DFT results

## rock-salt BaSe
PET-OMat-S (machine-learned potential) results
average κ$_L$ at 300 K: 6.590 W m⁻¹ K⁻¹
isotropic average of the lattice thermal conductivity tensor at 300 K in the absence of isotopic disorder: 6.723 W m⁻¹ K⁻¹

## TiWC in #156
PET-OMat-S (machine-learned potential) results
B$_0$: 223 GPa

## cubic BaF$_2$
WC results
atomic volume: 19.6 A^3/atom
expt.: volume 19.86 Å³/atom (diffraction)

## Ta$_3$VC$_4$ in #65
SevenNet-l3i5 (machine-learned potential) results
atomic volume: 10.8 A^3/atom

## AlBN$_2$ in #115
GGA-PBEsol results
D$_{calc}$: 3.389 g cm⁻³
average nearest-neighbor distance: 1.693 Å
mean B–neighbor distance (4 nearest neighbors): 1.643 Å
mean Al–neighbor distance (4 nearest neighbors): 1.842 Å

## half-Heusler HfNiSi
vdW-DF-cx results
B$_0$: 165 GPa

## ordered In$_{0.75}$Ga$_{0.25}$P in #215
GGA-PBEsol results
B$_0$: 71 GPa

## ordered Sn$_{0.25}$Si$_{0.75}$ in #115, under uniaxial strain of -2.4% in the [100] direction
GGA-PBEsol results
calculated energy gap: 0.00 eV

## MoRhAl$_2$ in #123
GGA-PBE results
ΔH$_f$: -0.49 eV per atom

## K2NaRhF6 in Fm-3m
GW (G0W0@PBE) results
calculated energy gap: 5.86 eV

## WCu$_2$Pt in #123
PW91 results
atomic volume: 14.2 A^3/atom

## wurtzite GaP
GGA-PBEsol results
remark: doubtful
average high-frequency dielectric constant: 10.46
long-wavelength refractive index n$_∞$ averaged over polarisation directions: 3.234
expt.: GaP (cubic, F-43m): electronic permittivity 9.11; GaP (zincblende, F-43m): refractive index 3.36 (300 K)

## L12 YPt$_3$ in #221, ε$_{biax}$ = +2% in the (001) plane, all other strains zero
PET-OMAD-S (machine-learned potential) results
remark: without LO-TO splitting
highest optical phonon frequency at Γ: 184 cm-1

## ordered Na$_{0.25}$Li$_{0.75}$Br in #221
PBE+D3(BJ) results
ΔH$_f$: -1.86 eV per atom

## bromellite (BeO)
GGA-PBE results
elastic stiffness coefficient c$_{33}$: 463.7 GPa
elastic stiffness coefficient c$_{44}$: 136.8 GPa
VRH Poisson's ratio: 0.207
aggregate compressional wave velocity V$_P$: 11.86 km s⁻¹
shear sound speed (polycrystalline): 7.208 km s⁻¹
Debye temperature from elastic constants: 1238 K
expt.: C33 491.6 GPa (wurtzite, single crystal, 298 K, adiabatic), C44 147.7 GPa (wurtzite, 298 K, ultrasonic), Poisson's ratio 0.25 (ceramic, typical value), longitudinal speed of sound 12.391 km/s (wurtzite, 298 K, Hill average of single-crystal elastic constants, ultrasonic pulse), transverse speed of sound 7.411 km/s (wurtzite, 298 K, Hill average from single-crystal constants, ultrasonic pulse), Debye temperature 1173 K (approximate)

## rock-salt SrSe
revPBE results
atomic volume: 32.2 A^3/atom
expt.: volume 30.23 Å³/atom (diffraction)

## SnOS in #198
GGA-PBEsol results
atomic volume: 15.7 A^3/atom

## wurtzite HgS
LAK results
remark: doubtful: the gap is so narrow that the bands may be crossed or inverted
calculated smallest valence-to-conduction band gap at the same k-point: 0.144 eV
expt.: HgS (P3121): band gap 2.1 eV (red form)

## Ti$_2$RuCu in #99
GGA-PBEsol results
B$_0$: 170 GPa

## pyrite-type RhTe$_2$
GGA-PBEsol results
VRH Poisson's ratio: 0.284
aggregate compressional wave velocity V$_P$: 4.610 km s⁻¹
shear sound speed (polycrystalline): 2.533 km s⁻¹
Debye temperature from elastic constants: 299.4 K

## TaW$_2$ in #139
GGA-PBEsol results
direction-averaged ρλ: 9.646 10⁻¹⁶ Ω m²
product of resistivity and electron mean free path in the ab plane: 9.191 10⁻¹⁶ Ω m²
c-axis resistivity scaling figure of merit (ρ$_{0λ}$): 10.71 10⁻¹⁶ Ω m²
VRH Poisson's ratio: 0.303
aggregate compressional wave velocity V$_P$: 4.930 km s⁻¹
shear sound speed (polycrystalline): 2.623 km s⁻¹

## TiVMoC$_2$ in #160
PET-OMat-S (machine-learned potential) results
elastic stiffness coefficient c$_{44}$: 91.00 GPa
VRH Poisson's ratio: 0.278
aggregate compressional wave velocity V$_P$: 7.676 km s⁻¹
shear sound speed (polycrystalline): 4.254 km s⁻¹
Debye temperature from elastic constants: 630.2 K

## MoW2 in I4/mmm
WC results
near-Fermi-level density of states (DOS, window half-width ≈ 0.2 eV): 0.521 states/eV per atom
mean carrier speed at the Fermi energy: 7.312 10⁵ m/s

## Ag in Fm-3m, at 6 GPa
r²SCAN results
remark: doubtful
near-Fermi-level density of states (DOS, window half-width ≈ 0.2 eV): 0.249 states/eV per atom

## BeHgS2 in P3m1
r²SCAN+rVV10 results
ΔH$_f$: -0.61 eV per atom

## chalcopyrite LiGaTe$_2$
PET-OMAD-S (machine-learned potential) results
B$_0$: 28 GPa

## B4 ZnO, biaxial ε$_∥$ = -1.6%, (0001) plane
GGA-PBEsol results
out-of-plane strain ε$_⊥$ for the (0001) orientation: 1.612 %

## cubic K$_2$SiF$_6$, 9 GPa
LDA results
atomic volume: 10.9 A^3/atom
expt.: K2SiF6 (Fm-3m) at ambient pressure: volume 14.99 Å³/atom (diffraction)

## ZnGeN$_2$ in #166
HSE06@PBE results
calculated smallest valence-to-conduction band gap at the same k-point: 2.211 eV
expt.: ZnGeN2 (Pna21): band gap 3.2 eV

## WSTe in F-43m, on the lattice of ReSTe
GGA-PBEsol results
average nearest-neighbor distance: 2.503 Å
average distance from the W site to its 3 nearest neighbors: 2.361 Å

## ZrWAl$_6$ in #123
GGA-PBEsol results
B$_0$: 128 GPa

## ordered Ga$_{0.5}$Al$_{0.5}$P$_{0.5}$Sb$_{0.5}$ in #25, under uniaxial strain of -3.6% in the [010] direction, other dimensions fixed
HSE06 results
calculated smallest valence-to-conduction band gap at the same k-point: 0.772 eV